Computed values

compound; symmetry; system; functional; remark; result; expt.
VPt2S6; R-3; spins alternating (10-11) planes; DFT-HSE06; doubtful: it includes the strain energy of another functional's geometry; energy difference E − E_FM (reference initialized as FM) -236.7 meV per V atom; -
Mo3NbSe8; P-6m2, hexagonal; -; r2SCAN+D3(BJ); -; electronic DOS in a window of about ±0.4 eV centered on the Fermi energy 0.220 states/eV per atom; -
LiNCO; R3m, rhombohedral; -; G0W0+BSE; -; "binding energy of the first direct exciton 2.451 eV; lowest bright exciton energy 6.400 eV; real part of the complex refractive index at 589 nm with excitonic effects 1.593"; -
WCu7; Fm-3m, cubic; -; mBEEF; -; V/N 12.1 Å3/atom; -
MnFe5CoNi; Immm, orthorhombic; biaxially strained by +1.5% in the (001) plane; MEAM (force field); -; "total energy per atom referenced to zero strain 2.426 meV per atom; average in-plane normal stress (+ tensile, − compressive) 2.268 GPa"; -
Sc2FeZn4Ge2; I4/mmm, tetragonal; -; PBEsol+SOC; -; total magnetic moment per atom 0.20 μB/atom; -
ordered CdSn0.5Ge0.5As2; C2, monoclinic; -; DFT-r2SCAN; -; "D_calc 5.534 g/cm³; average nearest-neighbor distance 2.523 angstrom"; -
Al4Zr2C5; R-3m, rhombohedral; [1-100] axis strained uniaxially by +1%; SevenNet-0 (machine-learned potential); -; V/N 12.2 Å3/atom; unstrained Al4Zr2C5 (R3m): volume = 11.86 Å³/atom (diffraction)
ordered TiP0.25Sb0.625As0.125; Fmm2, orthorhombic; -; DFT (LDA); -; electronic DOS in a window of about ±0.4 eV centered on the Fermi energy 0.772 states/eV per atom; -
MgMnO2; P21/m; +1.5% shear strain between [100] and [010]; DFT-PBEsol; -; "maximum local spin moment 4.308 μB; total energy per atom referenced to zero strain 0.502 meV per atom; τ 1.079 GPa"; -
gamma-tellurium dioxide; P212121, orthorhombic; applied [010]–[100] shear of +6.75%; TM; -; calculated E_g 3.02 eV; unstrained TeO2 (amorphous): optical gap = 3.79 eV (bulk glass)
NbNi4Co; F-43m, cubic; -; DFT-HSE06; doubtful; E_f -0.16 eV atom⁻¹; -
Sr2ZrPbO6; P21/c, monoclinic; -; DFT-r2SCAN; doubtful; hole effective mass m_h* harmonically averaged over directions 1.219 mₑ; -
ordered Ba0.5Sr0.5AuSCl; P4mm, tetragonal; -; DFT-PBEsol; -; E_f -1.33 eV atom⁻¹; -
CrNb9; P4/mmm, tetragonal; -; DFT-r2SCAN; -; electronic DOS in a window of about ±0.2 eV centered on the Fermi energy 1.391 states/eV per atom; -
ScGa2Sb3As6; P3m1, trigonal; -; rev-vdW-DF2; -; E_f -0.08 eV atom⁻¹; -
Zr3O; R-3c, rhombohedral; [11-20] axis strained uniaxially by +2.25%; DFT (LDA); -; "electronic DOS in a window of about ±0.2 eV centered on the Fermi energy 0.488 states/eV per atom; total energy per atom referenced to zero strain 3.888 meV per atom; uniaxial stress (tension positive) 3.194 GPa"; -
PtCuNi; P3m1, trigonal; -; DFT-PBEsol; -; V/N 12.6 Å3/atom; -
Ru2NiCu5; C2/m, monoclinic; -; DFT-PBEsol; -; E_f 0.24 eV atom⁻¹; -
NbAgGe2; P4/nmm, tetragonal; -; PET-MAD-S 1.6 (machine-learned potential); -; V/N 16.8 Å3/atom; -
Sr2SnH8; C2/m, monoclinic; biaxially strained by -1% in the (001) plane; DD-r2SCANH; -; calculated E_g 4.13 eV; -
B2 ruthenium aluminide; Pm-3m, cubic; +1.6% biaxial strain parallel to (110), zero out-of-plane strain; HISS+SOC; -; calculated E_g 0.00 eV; unstrained RuAl (Pm-3m): band gap = 0 eV (metallic, no gap)
Pb2SnS3; Pmmn, orthorhombic; -; sX-LDA; -; calculated E_g 0.87 eV; -
MgAl2SiO6; R-3; -; DFT-r2SCAN; -; Debye temperature derived from elastic moduli 993.7 K; -